Simulation summary

Compound	Space group	Theory	Remark	Result	measured
TlIF	C2/m	DFT-HSE06	-	calculated lowest direct bandgap 2.63 eV	-
LiSrP	P-6m2	r²SCAN+rVV10	-	calculated bandgap 1.1 eV	-
ZrBa2Si2O8	Immm	DFT-r2SCAN	-	atomic volume 15 Å³ per atom	-
cubic pyrochlore Ta2Pb2O7	-	DFT-HSE06	-	ion-clamped dielectric constant 5.65; lowest zone-center optical phonon frequency -121 1/cm; wavenumber of the highest vibrational mode at the Brillouin zone center with TO–LO splitting 857 1/cm	-
GaTeI	P-3m1	r²SCAN+D4	-	atomic volume 35 Å³ per atom	-
GaPdLi3	R3m	DFT-PBEsol	-	magnetization M 0.0 μB per atom	-
Ti2CsO3F3	F-43m	DFT-HSE06	-	calculated bandgap 5.4 eV	-
CsZnI3	P-1	DFT-r2SCAN	-	atomic volume 47 Å³ per atom	-
AgCs2ClF8	Immm	DFT-r2SCAN	without LO-TO splitting	highest-frequency Γ mode without LO–TO splitting 594 1/cm	-
Li2SO4	P63/m	r²SCAN+rVV10	-	static dielectric constant κ 4	-
ZnK4As2	R-3m	DFT-r2SCAN	-	atomic volume 36 Å³ per atom	volume 36.67 Å³/atom (293 K, diffraction)
Li2HgZrF8	I-4	crystal optics for second-harmonic generation (r²SCAN's bands, shifted to HSE06's gap)	-	short-wavelength cut-off of the phase-matching (PM) range 281 nm; 532 nm birefringence 0.049	-
Cs2SeI4	I4/mmm	DFT (LDA)	-	magnetization M 0.0 μB per atom	-
ScCr3Se4S2	P-1	DFT-HSE06	-	calculated lowest direct bandgap 0.71 eV	-
Ga2PbSiS6	P1	DFT-HSE06	-	calculated bandgap 3.5 eV	-
HgCs4Te2	P3m1	r²SCAN+rVV10	-	density 4.29 g/cc; ΔE vs. competing phases 115 meV atom⁻¹; cohesive energy of the solid 2.23 eV atom⁻¹	-
CuCl	P4_2/ncm	DFT-HSE06	-	calculated bandgap 3.8 eV	CuCl (F-43m): band gap 3.31 eV
ZrAs	Fm-3m	linear response in r²SCAN	-	e-ph coupling parameter λ from the r²SCAN meta-GGA 0.91	-
Bi2O5Te	Cmc2_1	DFT-HSE06	-	calculated bandgap 2.5 eV	Bi2O5Te (Aem2): band gap 3.21 eV
Pb6PdCs2	P-62m	r²SCAN+rVV10	-	ħω_p (max) 4.59 eV; plasma frequency ratio (largest/intermediate) 4.1	-
MoTaKO6	Cmm2	DFT (LDA)	-	formation energy per atom -2.6 eV atom⁻¹	-
La3Ge3I2	C2/m	r²SCAN+rVV10	-	ħω_p (max) 2.65 eV; plasma frequency ratio (largest/intermediate) 2.1	-
SnHgTl2Se4	I-42m	r²SCAN+rVV10	-	atomic volume 28 Å³ per atom	-
YTeBr	P21/m	r²SCAN+D4	-	atomic volume 36 Å³ per atom	-